LDA gives Ti4C3N in Pm-3m, no. 221 a bulk elastic modulus of 292 GPa.

PBEsol gives Sc3NSe3 in P-62m, no. 189 (uniaxially strained by +3% along [11-20]) an average DOS within approximately ±0.2 eV of the Fermi level of 0.059 states/eV per atom, an E_strain of 5.259 meV per atom and a longitudinal stress in uniaxial tension (+) or compression (−) of 2.944 GPa.

revPBE predicts that W3Co3Ge2Si in P-6, no. 174 has a Fermi-level density of states of 0.982 states/eV per atom.

PET-OMat-S (machine-learned potential) predicts that CuAu-I-type Ga2AsSb ((001) plane strained biaxially by +2%) has a minimum optical phonon frequency ω_min at the Γ point (imaginary modes negative) of 64.06 1/cm.

PBE+D3 predicts that GaAlN2 in P3m1 (-2% biaxial strain in the (0001) plane) has a cell volume per atom of 11 A^3/atom.

PBE gives the copper gallium aluminum selenide Cu2GaAlSe4 in I-4, no. 82 a theoretical direct gap Eg,dir of 0.545 eV.

LDA predicts that Zr2Rh4AlAs in R-3m (remark: doubtful: it includes the strain energy of another functional's geometry) has a formation energy per atom of -0.8 eV/atom.

revPBE gives the yttrium scandium indium nitride YSc3InN5 in Cmmm, no. 65 an average electron effective mass of 0.30 m₀.

PET-OMat-S (machine-learned potential) gives the tantalum niobium carbide Ta2NbC3 in I4/mmm, no. 139 an elastic stiffness coefficient c44 of 138.4 GPa, a Hill-averaged Poisson ratio of 0.258, a longitudinal sound speed in the polycrystalline material of 6.688 km s⁻¹, a transverse elastic wave velocity in the polycrystal of 3.819 km s⁻¹ and a Debye temperature from elastic constants of 563.1 K.

revTPSS predicts that Ti in Im-3m, no. 229 has a Fermi-level density of states of 2.106 states/eV per atom and an average vF of 3.095 10⁵ m/s.

PBE gives SnSiO4 in I-4m2, no. 119 a formation energy per atom of -1.8 eV/atom.

PBEsol gives Na2Zn2SiSe in P4mm, no. 99 ((001) plane strained biaxially by -3%) a strain component in the direction normal to (001) of 2.113 %.

PBE gives TiSiO4 in Cmmm (+2.4% uniaxial strain along [100]) a cell length a of 6.447 Å, a unit cell dimension b of 6.374 Å, a unit-cell parameter c of 2.780 Å, a theoretical density of 4.069 g cm⁻³, a mean nearest-neighbor separation of 1.853 Å and a minimum first-shell distance around Si of 1.807 Å.

SevenNet-0 (machine-learned potential) gives BVO4 in Cmmm, no. 65 a cell volume per atom of 8 A^3/atom.

PBE0 predicts that the magnesium zinc oxide MgZnO2 in C2/m, no. 12 (uniaxially strained by +1% along [010]) has a theoretical direct gap Eg,dir of 4.536 eV. As measured, MgZnO2 (alloy, P63mc) has a band gap of 4.5 eV (film).

PBE predicts that the indium scandium aluminum nitride InScAl2N4 in P3m1, no. 156 has a cell length a of 3.334 Å, a unit-cell parameter c of 10.75 Å, a theoretical density of 4.328 g cm⁻³, a mean nearest-neighbor separation of 1.973 Å, a minimum first-shell distance around Sc of 2.052 Å and a longest Sc bond length in the first coordination shell of 2.146 Å.

PET-MAD-S 1.6 (machine-learned potential) predicts that TiMo3N4 in P-6m2 (+2% biaxial strain in the (11-20) plane) has an E_strain of 13.32 meV per atom and a direction-averaged in-plane stress σip (positive for tension) of 10.61 GPa.

revPBE gives Zr4RuPt3Si4 in Pm (+2% uniaxial strain along [010]) an average DOS within approximately ±0.4 eV of the Fermi level of 0.527 states/eV per atom.

PBEsol predicts that the barium bismuth niobium oxide Ba2BiNbO6 in Amm2, no. 38 has a formation energy per atom of -2.5 eV/atom.

PW91 gives CsK3 in Fm-3m an average DOS within approximately ±0.2 eV of the Fermi level of 0.925 states/eV per atom.

LDA predicts that Ti6CN5 in P2/m, no. 10 (applied [010]–[100] shear of +2.25%) has a theoretical band-gap energy of 0.0 eV.

PBE predicts that tetragonal WSi2 has an average DOS within approximately ±0.2 eV of the Fermi level of 0.089 states/eV per atom, a VRH shear modulus G of 190.1 GPa, a Hill-averaged Young's modulus of 442.3 GPa, a total energy with respect to the P6222 structure of -68.28 meV per atom, a Hill-averaged Poisson ratio of 0.163 and a longitudinal sound speed in the polycrystalline material of 6.973 km s⁻¹. Measurements on it find a shear modulus of 204 GPa, a Young's modulus of 438 GPa (tetragonal) and a Poisson's ratio of 0.15 (single crystal, ultrasonic pulse echo at room temperature).

MACE-MPA-0 (machine-learned potential) predicts that the manganese niobium oxide MnNbO4 in I-4m2, no. 119 (remark: doubtful: it relaxed to a cell whose proportions differ from the given one's by over 8%) has a cell volume per atom of 13 A^3/atom.

PBEsol gives Pb2SbF in P4/mmm, no. 123 an elastic stiffness coefficient c13 of 29.64 GPa, an elastic stiffness coefficient c33 of 55.78 GPa, an elastic stiffness coefficient c44 of 25.53 GPa, a Hill-averaged Poisson ratio of 0.305, a longitudinal sound speed in the polycrystalline material of 3.011 km s⁻¹ and a transverse elastic wave velocity in the polycrystal of 1.595 km s⁻¹.

PBE predicts that the Au-Cu-In-Sn compound Au2Cu2In3Sn in Pmm2, no. 25 has a cell volume per atom of 20 A^3/atom.

WC predicts that LuSF in R-3m, no. 166 has a formation energy per atom of -3.0 eV/atom.

MACE-MPA-0 (machine-learned potential) gives Ga3AlP3As in R3m, no. 160 a formation energy per atom of -0.5 eV/atom.

SevenNet-l3i5 (machine-learned potential) gives the thorium zinc selenide ThZnSe3 in Cmcm, no. 63 (remark: without LO-TO splitting) a highest phonon wavenumber at q = 0 (without LO–TO splitting) of 218 1/cm.

PBE+D3+SOC gives zinc-blende AlAs in F-43m a cell volume per atom of 23 A^3/atom. In experiments on it, the volume is 22.67 Å³/atom (diffraction).

r2SCAN gives the yttrium scandium aluminum nitride YScAlN3 in P3m1, no. 156 a formation energy per atom of -1.7 eV/atom.

r2SCAN predicts that the molybdenum platinum selenide MoPtSe4 in P-6m2, no. 187 has an average DOS within approximately ±0.2 eV of the Fermi level of 0.509 states/eV per atom.

r2SCAN gives TiSn3S3Se5 in P3m1, no. 156 ((0001) plane strained biaxially by +0.5%) a theoretical direct gap Eg,dir of 0.590 eV.